Computed values

## hexagonal Sr3NBi (space group P63/mmc), S at the N position (S_N), 1 out of 6
hybrid DFT (HSE06) results
computed widest gap near the Fermi level: 0.811 eV
computed gap between filled and empty levels: 0.000 eV
expt.: Sr3NBi (Pm-3m): optical gap = 0.89 eV (at an unstated temperature, by diffuse reflectance, on a powder)

## orthorhombic BaMnF4 (space group Cmc21), Fe at the Mn position (Fe_Mn), 1 out of 4
HISS results
remark: not the ground state
computed widest gap near the Fermi level: 5.019 eV
computed gap between filled and empty levels: 5.019 eV
net spin moment of the cell: 19 μB
largest spin moment on one atom: 4.441 μB

## trigonal Ga3PAsSb (space group P3m1)
HSE12 results
computed widest gap near the Fermi level: 0.630 eV
computed gap between filled and empty levels: 0.630 eV

## β-TaNO (space group P21/c), Te at the Ta position (Te_Ta), 25% Te substitution
DFT (PBEsol) results
computed widest gap near the Fermi level: 0.507 eV
computed gap between filled and empty levels: 0.000 eV
expt.: undoped TaNO (P21/c): band gap = 2.5 eV (approximate value)

## triclinic BaAs2Te2Se6 (space group P-1), neutral Se vacancy (V_Se) (next to 2 As), 33 atoms per supercell
DD-RSH-CAM results
remark: doubtful
computed widest gap near the Fermi level: 0.661 eV
computed gap between filled and empty levels: 0.661 eV

## MgO, Nb at the Mg position (Nb_Mg), 12.5% Nb substitution
hybrid DFT (HSE06) results
computed widest gap near the Fermi level: 3.993 eV
computed gap between filled and empty levels: 1.319 eV
net spin moment of the cell: 3 μB
expt.: undoped MgO (Fm-3m): band gap = 7.8 eV

## cubic MgO2, Te at the Mg position (Te_Mg), 1 out of 16
hybrid DFT (HSE06) results
computed widest gap near the Fermi level: 1.928 eV
computed gap between filled and empty levels: 1.456 eV
net spin moment of the cell: 2 μB
largest spin moment on one atom: 0.659 μB
expt.: MgO2 (Pa-3): optical gap = 4.41 eV (nanostructure, UV-Vis absorption)

## trigonal BaMgAsH (space group P3m1), Se at the As position (Se_As), 1 out of 9
hybrid DFT (HSE06) results
computed widest gap near the Fermi level: 2.342 eV
computed gap between filled and empty levels: 0.000 eV

## hexagonal BaSi4O9 (space group P-6c2)
HSE12s results
computed widest gap near the Fermi level: 6.531 eV
computed gap between filled and empty levels: 6.531 eV

## MgVO3 (space group Cmcm), Ni substituting for V, 16.7% Ni
hybrid DFT (HSE06) results
remark: doubtful
computed widest gap near the Fermi level: 1.145 eV

## W2Se3Te (space group P3m1), neutral Se vacancy (site 3 of 6), 36-atom cell
rev-vdW-DF2 results
computed widest gap near the Fermi level: 0.214 eV
computed gap between filled and empty levels: 0.139 eV

## orthorhombic Zr2TiSiO8 (space group Cmm2), Bi at the Zr position (Bi_Zr) (site 1 of 2), 1 out of 8
hybrid DFT (HSE06) results
computed widest gap near the Fermi level: 1.530 eV
computed gap between filled and empty levels: 0.909 eV
net spin moment of the cell: 1 μB
largest spin moment on one atom: 0.175 μB

## Mg2MnI6, neutral Mn vacancy (V_Mn) in a sheet, 36 atoms per supercell
DFT (PBEsol) results
computed widest gap near the Fermi level: 1.134 eV
computed gap between filled and empty levels: 0.000 eV

## monoclinic Sr3Ga2As4 (space group C2/c), La at the Sr position (La_Sr) (6-fold site), 1 out of 12
rMS-RPBEl results
computed widest gap near the Fermi level: 0.838 eV
computed gap between filled and empty levels: 0.000 eV

## rhombohedral KHS (space group R3m), Sr at the K position (Sr_K), 1 out of 12
hybrid DFT (HSE06) results
computed widest gap near the Fermi level: 4.132 eV
computed gap between filled and empty levels: 0.000 eV

## Fr2HCl (space group R-3m), neutral Fr interstitial, 28-atom cell
RS-DDH results
remark: doubtful: the k-mesh, or the interpolation on it, may be too coarse
computed widest gap near the Fermi level: 3.824 eV